First-principles data

| Formula | Symmetry | Case | Functional | Remark | Result | experiment |
|---|---|---|---|---|---|---|
| Cd1 Mg1 Te2 | Cm | - | PET-OMAD-S (machine-learned potential) | - | mean atomic volume 34 A^3/atom | - |
| Pd2 Si2 Sr1 | I4/mmm | keeping the SrAg₂Si₂ lattice | PBEsol | - | density of states within about 0.2 eV of the Fermi energy 0.540 states/eV per atom | - |
| zinc silicon nitride (ZnSiN₂) | R3̄m | (0001)-plane biaxial strain: -1.6% | PBEsol | - | out-of-plane strain ε_⊥ for the (0001) orientation 0.638 % | - |
| As1 Ba1 Li1 | P6̄m2 | external pressure of 0.5 GPa | PBEsol | - | lowest q = 0 optical phonon frequency ν_opt (minus sign if imaginary) 81.00 1/cm; average lattice thermal conductivity at 300 K 3.624 W/m-K; κ_L perpendicular to c at 300 K 3.528 W/m-K; lattice contribution to the c-axis thermal conductivity at 300 K 3.816 W/m-K; average lattice thermal conductivity of the isotopically pure crystal at 300 K 3.649 W/m-K | - |
| wurtzite BP | P63mc | -3.6% biaxial strain in the (11-20) plane, other dimensions held | SevenNet-0 (machine-learned potential) | - | strain-induced change in total energy 36.87 meV atom⁻¹; average in-plane stress (σ_xx + σ_yy)/2 (tensile > 0) -14.95 GPa | - |
| CdS | P63/mmc | - | PBEsol | - | formation energy per atom -0.5 eV per atom | CdS (P63mc): formation enthalpy = -149 kJ/mol (298 K) |
| Mg1 O3 Zn2 | I4/mmm | uniaxial [001] strain of -0.75% | MS2 | - | calculated min. direct gap 2.896 eV | Mg1 O3 Zn2 (alloy, P63mc): band gap = 3.99 eV (film, optical transmission) |
| aluminum trihydride (AlH₃) | R3̄c | ε_biax = +1.5% in the (0001) plane, all other strains zero | PET-OMat-S (machine-learned potential) | - | strain-induced change in total energy 0.535 meV atom⁻¹; average in-plane stress (σ_xx + σ_yy)/2 (tensile > 0) 0.532 GPa | - |
| antifluorite disodium selenide | - | - | GW (G0W0@PBEsol) | - | calculated energy band gap 3.6 eV | - |
| Al2 N3 Sc1 | I4̄m2 | - | r²SCAN | doubtful: it includes the strain energy of another functional's geometry | formation energy per atom -1.6 eV per atom | - |
| rock-salt ZrN | Fm-3m | - | PBE | - | density of states within about 0.4 eV of the Fermi energy 0.334 states/eV per atom; isotropically averaged Drude plasma energy 8.690 eV; bulk resistivity × MFP, directional mean 6.750 10⁻¹⁶ Ω m² | ZrN (Fm-3m): plasma energy = 8.08 eV (film, Drude-Lorentz fit to a published dielectric function) |
| Pd3Ti | Pm-3m | on the lattice of Pd3Sn | PBE | - | calculated energy band gap 0.0 eV | - |
| C2 Si1 Zr1 | P3m1 | - | PET-OMAD-S (machine-learned potential) | - | formation energy per atom 0.0 eV per atom | - |
| c-boron nitride | - | external pressure of 10 GPa | PBE | - | calculated energy band gap 4.5 eV | BN (cubic, F-43m) at ambient pressure: band gap = 6.0 eV |
| Hf1 N3 Nb2 | I4/mmm | - | PBEsol | - | G_VRH 134.5 GPa; VRH-averaged elastic modulus E 351.4 GPa; C11 520.2 GPa; C12 303.6 GPa; C13 120.0 GPa; C33 594.5 GPa | - |
| rock salt silver monochloride | Fm3̄m | - | LDA | - | ν (Hill average) 0.440; longitudinal acoustic velocity (polycrystalline average) 3.627 km s⁻¹; transverse elastic wave velocity in the polycrystal 1.192 km s⁻¹; θ_D^el 150.7 K | Poisson's ratio = 0.414 (isotropic average of measured elastic constants), longitudinal speed of sound = 3.132 km/s (rock salt, 293 K, Hill average of single-crystal constants, ultrasonic pulse), transverse speed of sound = 1.194 km/s (rock salt, 293 K, Hill average of single-crystal constants, ultrasonic pulse), Debye temperature = 183 K (298 K, calorimetric, fitted to room-temperature data) |